DFT results

When Pt₂NiAl₃ in No. 160 ((112̄0) biaxial strain, ε_∥ = +1%, ε_⊥ = 0) is calculated with SevenNet-l3i5 (machine-learned potential), the strain energy is 1.829 meV/atom and the ⟨σ_∥⟩ (tension positive) is 1.756 GPa.
When B2CS in I-42d is calculated with LMBJ, the hole effective mass (harmonic mean over directions) is 0.388 m0.
When SnHfV₂S₈ in No. 10 is calculated with r2SCAN+D3(BJ), the formation energy per atom is -1.09 eV atom⁻¹.
When KTlSeS in No. 46 is calculated with optB88-vdW, the formation energy per atom is -0.73 eV atom⁻¹.
We ran HSE on CdZn3O4 in P-4m2 (-1% uniaxial strain along [001]) and found that its ⟨ε_⊥⟩ is 0.447 %.
We ran GGA-PBEsol on L10 FePt in P4/mmm and found that its near-Fermi-level density of states (DOS, window half-width ≈ 0.2 eV) is 0.638 states/eV per atom, its mean Fermi speed is 5.083 10⁵ m/s, its DOS spin polarization near E_F is -34.85 % and its maximum local spin moment is 2.901 μB. Measurements on FePt (P4/mmm) find an ordered moment of 2.8 μB (for Fe, by neutron diffraction, on a bulk sample).
We ran GGA-PBEsol on RbCsO in No. 216 and found that its n at 193 nm is 1.578, its optical extinction coefficient at a wavelength of 193 nm is 1.097, its direction-averaged n(0) is 2.014 and its refractive index difference n_e − n_o is 0.000.
We ran GGA-PBEsol on rhombohedral perovskite lanthanum aluminate (remark: without LO-TO splitting) and found that its ω_max(Γ) is 752 cm⁻¹.
When ZrTiTe₄Br₄ in No. 5 is calculated with rVV10, the Hill-averaged shear modulus G_H is 12.17 GPa, the Young's modulus (Voigt–Reuss–Hill average) is 31.11 GPa and the ν_VRH is 0.278.
We ran GGA-PBEsol on Zn3Al in P63/mmc and found that its formation energy per atom is 0.05 eV atom⁻¹.
We ran LDA on rhombohedral molybdenum disulfide (remark: without LO-TO splitting) and found that its ω_max(Γ) is 470 cm⁻¹. In experiments on MoS2 (P63/mmc), the highest zone-centre phonon is 470 cm⁻¹ (300 K, infrared reflectivity).
We ran r²SCAN on Ru2CuNi in Pmm2 and found that its intrinsic resistivity at 300 K is 13.0 μΩ cm.
We ran r2SCAN+rVV10 on SrMn2Sb2 in I4/mmm (at 0.5 GPa) and found that its cell volume per atom is 25.7 Å³/atom.
When Ga₃AlBP₅ in No. 160 is calculated with r2SCAN+SOC, the hole effective mass (harmonic mean over directions) is 0.269 m0.
We ran r²SCAN on Hf₂RuZn in No. 123 and found that its basal-plane resistivity due to electron-phonon scattering at 300 K is 27.37 μΩ cm, its phonon contribution to the c-axis resistivity at 300 K is 21.00 μΩ cm, its electron-phonon coupling strength λ is 0.193 and its electron mean free path at 300 K is 11.97 nm.
When FePd₃Al₄ in No. 123 is calculated with r²SCAN, the cell volume per atom is 13.5 Å³/atom.
When Sc₂Sn in No. 194 (cell parameters taken from Ti₂Sn) is calculated with r2SCAN+SOC, the near-Fermi-level density of states (DOS, window half-width ≈ 0.2 eV) is 1.189 states/eV per atom.
We ran LDA on V₄Ni in No. 12 ((001) plane strained biaxially by +3%) and found that its near-Fermi-level density of states (DOS, window half-width ≈ 0.2 eV) is 1.087 states/eV per atom.
When L12 TiNi3 in Pm-3m is calculated with RPA@r2SCAN, the formation energy per atom is -0.42 eV atom⁻¹. Experimentally, TiNi3 (hexagonal, P63/mmc) has a formation enthalpy of -33.5 kcal/mol (298 K).
When Li₅PS in No. 123 is calculated with DD-RSH-CAM, the calculated band-gap energy is 2.45 eV.
We ran rVV10 on TiSnS₂Te₂ in No. 156 (remark: without LO-TO splitting) and found that its ω_max(Γ) is 310 cm⁻¹.
We ran GGA-PBEsol on LuSc2InN in P4/mmm and found that its resistivity–mean free path product in the basal plane is 20.31 10⁻¹⁶ Ω m², its ρλ along the c-axis is 20.09 10⁻¹⁶ Ω m², its ν_VRH is 0.194, its longitudinal sound velocity v_l (polycrystalline) is 5.570 km/s, its isotropic aggregate V_S is 3.431 km/s and its elastic-constant Debye temperature T_D is 429.5 K.
We ran HSE on FeCu2Ga4 in I4/mmm and found that its Hill-averaged shear modulus G_H is 60.65 GPa, its Young's modulus (Voigt–Reuss–Hill average) is 155.0 GPa, its single-crystal elastic constant C11 is 225.4 GPa, its single-crystal elastic constant C12 is 42.61 GPa, its single-crystal elastic constant C13 is 81.83 GPa and its single-crystal elastic constant C33 is 185.0 GPa.
When ZrSn₂S₅Se in No. 156 is calculated with rVV10, the min. optical phonon freq. at Γ (imag. as negative) is 23.11 cm⁻¹.
When Be₂Ge₂PBi₂As in No. 1 is calculated with r²SCAN, the frequency of the highest optical mode at Γ in the computed cell is 576.8 cm⁻¹ and the mixing energy relative to Be₂Ge₂PAs₃ and Be₂Ge₂PBi₃ in the C2 structure is 12.49 meV/atom.
When KSe₈ in No. 119 is calculated with LDA, the cell volume per atom is 31.2 Å³/atom.
When Ba₃Sc₄O₉ in No. 148 ((112̄0) plane strained biaxially by +3%) is calculated with PET-MAD-S 1.6 (machine-learned potential), the strain energy is 20.04 meV/atom and the ⟨σ_∥⟩ (tension positive) is 7.072 GPa.
When GeSiC₂ in No. 187 (under 4.5 GPa pressure) is calculated with rev-vdW-DF2, the cell volume per atom is 13.4 Å³/atom.
We ran r²SCAN on BaMg2Cu2 in I4/mmm and found that its min. optical phonon freq. at Γ (imag. as negative) is 93.50 cm⁻¹.
When Ca₂MgTe₃ in No. 164 is calculated with LDA, the hole effective mass (harmonic mean over directions) is 0.315 m0.
When GaB4N3P2 in Imm2 is calculated with r²SCAN, the calculated smallest valence-to-conduction band gap at the same k-point is 1.317 eV.
We ran r²SCAN on CsAg₂RhF₆ in No. 148 (-0.8% [112̄0] uniaxial strain) and found that its strain energy is 0.100 meV/atom and its uniaxial stress (tension positive) is -0.221 GPa.